* hcp tin (space group P63/mmc): PBE+D3(BJ) DOS near EF (about ±0.2 eV) 0.517 states/eV per atom, Drude ħω_p (rms average over x, y and z) 10.29 eV, Drude plasma frequency for light polarized in the basal plane 10.23 eV, Drude plasma frequency for light polarized along c 10.42 eV, product of resistivity and electron mean free path, averaged over directions 6.848 10⁻¹⁶ Ω m², resistivity–mean free path product in the basal plane 6.944 10⁻¹⁶ Ω m²
* PtCu3 (space group Pm-3m), at 3 GPa: GGA-PBEsol G_VRH 65.60 GPa, E_Hill 178.4 GPa, single-crystal elastic constant C11 260.0 GPa, single-crystal elastic constant C12 187.5 GPa, single-crystal elastic constant C44 97.55 GPa, Poisson's ratio from the Hill-averaged bulk and shear moduli 0.360
* D022 titanium trialuminide (space group I4/mmm): GGA-PBEsol electron-phonon resistivity at 300 K 9.9 uOhm cm [lab value: TiAl3 (I4/mmm): resistivity = 20 μΩ cm (film, approximate value)]
* B1 lead telluride: GGA-PBEsol me* 0.12 m_0 [lab value: electron mass = 0.21 m_e (halite, density-of-states)]
* GaAlAs2 (space group P3m1), P = 2 GPa: GGA-PBEsol lowest zone-center optical phonon frequency (negative if imaginary) 56.52 cm-1, directionally averaged lattice thermal conductivity κL at 300 K 31.61 W m⁻¹ K⁻¹, κ_lat ⊥ c at 300 K 34.02 W m⁻¹ K⁻¹, orientation-averaged phonon thermal conductivity at 300 K for isotopically pure material 32.01 W m⁻¹ K⁻¹ [lab value: Al0.5Ga0.5As (alloy, F-43m) at ambient pressure: thermal conductivity = 11 W/(m K) (alloy)]
* rutile-type ruthenium(IV) oxide: PET-OMAD-S (machine-learned potential) G_VRH 91.85 GPa, E_Hill 246.9 GPa, single-crystal elastic constant C11 289.8 GPa, single-crystal elastic constant C12 249.8 GPa, single-crystal elastic constant C13 194.8 GPa, single-crystal elastic constant C33 575.2 GPa
* tetragonal PbTiO3 (space group P4mm): LDA calculated direct band gap 2.495 eV
* zinc blende aluminum phosphide, under uniaxial strain of -1% in the [111] direction: PET-OMAD-S (machine-learned potential) strain energy per atom 0.866 meV atom⁻¹, uniaxial stress (+ tensile, − compressive) -1.360 GPa
* layered LiRhO2, under uniaxial strain of -0.8% in the [11-20] direction: AM05 calculated band gap Eg 1.34 eV
* Pt2Al3 (space group P-3m1), uniaxial ε_[0001] = +1%, ε⊥ = 0: GGA-PBEsol electron-phonon resistivity at 300 K 6.4 uOhm cm
* Mg3NF3 (space group Pm-3m): GGA-PBE lowest zone-center optical phonon frequency (negative if imaginary) 194.1 cm-1
* vanadium monoselenide (space group P63/mmc): TPSS (remark: not the ground state) DOS near EF (about ±0.2 eV) 0.591 states/eV per atom, ⟨vF⟩ 3.256 10⁵ m/s, DOS spin polarization near EF 31.01 %, highest spin magnetic moment among all atomic sites 1.900 μB
* HfSiC2 (space group P3m1): HSE06 calculated band gap Eg 1.94 eV
* rock salt strontium telluride: GGA-PBEsol lattice parameter along the a axis 6.614 angstrom, crystallographic density Dx 4.940 g/cm3, average nearest-neighbour interatomic distance 3.307 angstrom, mean Sr–neighbor distance (6 nearest neighbors) 3.307 angstrom [lab value: a = 6.66 Å (NaCl type, 298 K), density = 4.83 g/cm³ (rock-salt)]
* rock salt magnesium sulfide (space group Fm-3m), under uniaxial strain of +2% in the [001] direction: r²SCAN mean atomic volume 17.7 A^3/atom [lab value: unstrained MgS (Fm-3m): volume = 17.61 Å³/atom (diffraction)]
* niobium monocarbide (space group P-6m2), at the lattice parameters of WC: GGA-PBEsol average nearest-neighbour interatomic distance 2.191 angstrom, average distance from the Nb site to its 6 nearest neighbors 2.191 angstrom
* NaCl-type barium sulfide, biaxially strained by -1.5% in the (111) plane: GLLB-SC directionally averaged hole effective mass (harmonic mean) 0.678 m_0
* B2 ruthenium aluminide, biaxially strained by -1.5% in the (111) plane: GGA-PBE resistivity–mean free path product in the basal plane 5.454 10⁻¹⁶ Ω m², ρλ product along [001] 5.651 10⁻¹⁶ Ω m², strain energy per atom 8.261 meV atom⁻¹, mean in-plane stress σ∥ (positive = tensile) -6.564 GPa
* HfMo3N4 (space group P-6m2): LDA DOS near EF (about ±0.2 eV) 0.507 states/eV per atom
* ScGaN2 (space group R-3m), at 4 GPa: HSE03 calculated band gap Eg 2.40 eV
* zinc silicon nitride (space group R-3m), biaxially strained by +1.6% in the (0001) plane: GGA-PBEsol polycrystalline longitudinal elastic wave velocity vl 8.122 km/s, polycrystalline transverse sound velocity 4.476 km/s, Debye temperature from elastic wave velocities 720.8 K
* alpha-boron (space group R-3m), P = 2.5 GPa: GGA-PBEsol lowest zone-center optical phonon frequency (negative if imaginary) 488.5 cm-1, directionally averaged lattice thermal conductivity κL at 300 K 118.5 W m⁻¹ K⁻¹, κ_lat ⊥ c at 300 K 91.15 W m⁻¹ K⁻¹, lattice contribution to the c-axis thermal conductivity at 300 K 173.1 W m⁻¹ K⁻¹, orientation-averaged phonon thermal conductivity at 300 K for isotopically pure material 138.5 W m⁻¹ K⁻¹ [lab value: B (phase not stated) at ambient pressure: thermal conductivity = 27 W/(m K) (near room temperature); B (rhombohedral, R-3m) at ambient pressure: thermal conductivity = 27 W/(m K) (298 K); B (β, R-3m) at ambient pressure: thermal conductivity = 0.27 W/(cm K), or 27 W/(m K) (single crystal, 290 K, averaged over crystal directions)]
* 9R lithium metal: GGA-PBEsol resistivity–mean free path product in the basal plane 9.543 10⁻¹⁶ Ω m², ρλ product along [001] 9.745 10⁻¹⁶ Ω m²
* 2H-silicon carbide, under uniaxial strain of +1.2% in the [0001] direction: GGA-PBEsol mean transverse strain ε_trans -0.103 %
* ZrCu (space group P4/nmm): AM05 DOS near EF (about ±0.2 eV) 0.577 states/eV per atom, ⟨vF⟩ 5.048 10⁵ m/s
* Pt7Sb (space group Fm-3m): GGA-PBEsol mean atomic volume 15.7 A^3/atom
* zinc aluminate spinel: GGA-PBEsol calculated band gap Eg 3.97 eV
* hexagonal La2O3 (space group P-3m1): PW91 mean atomic volume 16.7 A^3/atom [lab value: La2O3 (Ia-3): volume = 18.62 Å³/atom (diffraction)]
* anatase titanium dioxide (space group I41/amd), biaxially strained by +1.5% in the (110) plane: Buckingham (force field) strain energy per atom 3.147 meV atom⁻¹, mean in-plane stress σ∥ (positive = tensile) 2.935 GPa
* InAl2AsSb2 (space group I-4m2), at the lattice parameters of GaAl2AsSb2: GGA-PBEsol average nearest-neighbour interatomic distance 2.557 angstrom, average distance from the In site to its 4 nearest neighbors 2.719 angstrom
* Sr3Al2Si2 (space group Immm): MACE-MPA-0 (machine-learned potential) mean atomic volume 27.6 A^3/atom [lab value: volume = 26.64 Å³/atom (diffraction)]
* barium (space group Im-3m): PET-OMAD-S (machine-learned potential) G_VRH 5.20 GPa, E_Hill 12.42 GPa, single-crystal elastic constant C11 12.89 GPa, single-crystal elastic constant C12 3.67 GPa, single-crystal elastic constant C44 5.64 GPa, Poisson's ratio from the Hill-averaged bulk and shear moduli 0.193 [lab value: shear modulus = 4.8 GPa, Young's modulus = 12.4 GPa (bcc), C11 = 12.6 GPa (single crystal), C12 = 8 GPa (single crystal), C44 = 10 GPa (bcc), Poisson's ratio = 0.276 (bcc (A2))]